Formula & Space group & Case & measured & Method & Remark & Result \\
\hline
hexagonal Li$_2$CSe$_3$ & P6$_3$/mcm, no. 193 & $\mathrm{B_{C}}$, 25% B substitution & - & AM05 & doubtful & D(E) averaged from about 0.4 eV below to about 0.4 eV above E$_F$ 0.238 states/eV per atom \\
Pb3ZrHfSnO9 & Pm & - & - & PBEsol & doubtful & electron effective mass 0.36 mₑ \\
ZrSnSe4 & P2/m & - & - & LDA & - & D(E) averaged from about 0.2 eV below to about 0.2 eV above E$_F$ 0.274 states/eV per atom \\
hexagonal HfTaN$_2$ & P-6m2, no. 187 & (11-20) face, t$_{film}$ = 4.5 Å & - & PBEsol & - & calculated band gap 0.00 eV \\
monoclinic ZrTiSi$_2$ & P2$_1$/m, no. 11 & (010) face, t$_{film}$ = 7.4 Å & - & r2SCAN & doubtful: it includes the strain energy of another functional's geometry & γ$_{surf}$ 1.88 J/m² \\
orthorhombic nickel germanide (NiGe) & Pmmn, no. 59 & (010) face, t$_{film}$ = 5.0 Å & - & PBE & - & workfunction 4.33 eV \\
In2AsP & P3m1 & (11-20) surface, 4.2 Å film & - & PBE0@PBE & - & calculated band gap 3.25 eV \\
CdI2-type magnesium iodide & P-3m1, no. 164 & 2D slab, 3-layer slab & - & r²SCAN+D3(BJ) & - & calculated band gap 4.19 eV \\
rhombohedral Ti$_2$CN & R-3m, no. 166 & (11-20) face, t$_{film}$ = 9.1 Å & - & PBEsol & - & D(E) averaged from about 0.2 eV below to about 0.2 eV above E$_F$ 0.468 states/eV per atom \\
orthorhombic HfZr$_2$CN$_2$ & Imm2, no. 44 & - & - & LDA & - & D(E) averaged from about 0.2 eV below to about 0.2 eV above E$_F$ 0.283 states/eV per atom \\
rock-salt NaBr & Fm-3m & (110) surface, 10.5 Å film & NaBr (Fm-3m): electron affinity 0.4 eV (experimental parameter quoted from the review by Poole et al.) & r2SCAN & - & E$_{vac}$ − E$_{CBM}$ 1.80 eV \\
rhombohedral HfSiC$_2$ & R3m, no. 160 & - & - & HSE06 & - & calculated largest gap near E$_F$ 2.044 eV; calculated electronic gap between occupied and empty levels 2.044 eV \\
cubic tin disulfide (SnS$_2$) & Fd-3m, no. 227 & (001) face, t$_{film}$ = 7.8 Å & bulk SnS2 (CdI2 type, P-3m1): smallest direct gap 2.88 eV (single crystal, forbidden direct transitions, optical absorption) & HSE06@PBE & - & calculated smallest valence-to-conduction band gap at the same k-point 1.947 eV \\
hexagonal lead iodide (PbI$_2$) & P6$_3$mc, no. 186 & 2D slab, 3-layer slab & bulk PbI2 (4-layer polytype, P63mc): band gap 2.56 eV (4.2 K) & RPBE+D3 & - & calculated smallest valence-to-conduction band gap at the same k-point 2.481 eV \\
CaGa2As2 & R-3m & (11-20) surface, 4.0 Å film & - & MS2 & - & calculated smallest valence-to-conduction band gap at the same k-point 1.353 eV \\
tetragonal RuNiGe$_2$ & P4/mmm, no. 123 & (110) face, t$_{film}$ = 4.3 Å & - & PBE & - & mean NN distance 2.531 Å; z$_{max}$ − z$_{min}$ of the slab's atomic positions 2.345 Å; min. internuclear distance 2.510 Å \\
orthorhombic PdNiSi$_2$ & Pmn2$_1$, no. 31 & - & - & PBE & - & D(E) averaged from about 0.2 eV below to about 0.2 eV above E$_F$ 0.248 states/eV per atom \\
TaW2N3 & R32 & neutral Ta vacancy, 24-atom cell, from the pure elements & - & PBEsol & - & defect formation enthalpy ΔH$_f$ -0.02 eV \\
δ-titanium hydride & Fm-3m, no. 225 & (110) face, t$_{film}$ = 10.9 Å & bulk TiH2 (Fm-3m): band gap 0 eV (metallic, no gap) & r2SCAN & - & calculated band gap 0.00 eV \\
orthorhombic LiAgF$_2$ & Pmn2$_1$, no. 31 & (100) face, t$_{film}$ = 7.8 Å & - & PBEsol & - & E$_{vac}$ − E$_{CBM}$ 4.71 eV \\
trigonal potassium aluminum molybdate (KAlMo$_2$O$_8$) & P-3m1, no. 164 & (10-10) face, t$_{film}$ = 9.7 Å & - & r2SCAN & - & calculated smallest valence-to-conduction band gap at the same k-point 0.779 eV \\
γ-stannous fluoride & P4$_1$2$_1$2, no. 92 & (001) face, t$_{film}$ = 6.1 Å & - & PBE0@PBE & - & E$_{vac}$ − E$_{CBM}$ 2.00 eV \\
trigonal Mg$_2$CdZnO$_4$ & P3m1, no. 156 & (11-20) face, t$_{film}$ = 5.1 Å & - & PBEsol+D3 & - & E$_{vac}$ − E$_{CBM}$ 3.66 eV \\
rhombohedral CoNiSi$_4$ & R-3m, no. 166 & - & - & PBEsol & - & D(E) averaged from about 0.4 eV below to about 0.4 eV above E$_F$ 0.216 states/eV per atom \\
Ga7Te10 & R32 & neutral Ga vacancy (site 1 of 3), 34-atom cell & - & HSE06 & - & calculated largest gap near E$_F$ 1.043 eV; calculated electronic gap between occupied and empty levels 0.140 eV; net magnetic moment of the simulation cell (spin only) 1 Bohr magnetons; largest local magnetic moment (spin contribution) 0.105 Bohr magnetons \\
monoclinic W$_2$S$_3$Se & Pm, no. 6 & 2D slab, 2-layer slab & - & LDA & doubtful & IP 5.45 eV \\
SnGeSb4Te8 & C2/m & - & - & vdW-DF-cx & - & atomic volume 31.9 Å3/atom \\
rhombohedral GaAlNAs & R3m, no. 160 & $\mathrm{V_{As}}^{×}$, pure-element reservoirs, 28-atom supercell & - & PBE & doubtful: it includes the strain energy of another functional's geometry & defect formation enthalpy ΔH$_f$ -1.35 eV \\
HfTiGe2Si2 & C2 & (100) surface, 6.6 Å film & - & PBE & - & mean NN distance 2.603 Å; z$_{max}$ − z$_{min}$ of the slab's atomic positions 4.751 Å; min. internuclear distance 2.528 Å \\
triclinic NbWMo$_2$O$_8$ & P1, no. 1 & - & - & PBE+D3(BJ) & - & heat of formation -2.01 eV atom⁻¹ \\
monoclinic LiYO2 & P21/c & (010) surface, 9.1 Å film & - & PBEsol & - & γ$_{surf}$ 1.39 J/m² \\
rhombohedral In$_3$AlN$_4$ & R3m, no. 160 & $\mathrm{O_{N}}$ (site 1 of 4), on 1 of 16 sublattice sites & - & PBEsol & - & lattice constant a 3.414 Å; unit cell dimension c 33.83 Å; average distance from the dopant site to its 4 nearest neighbors 2.185 Å; relative change in volume per atom 0.647 % \\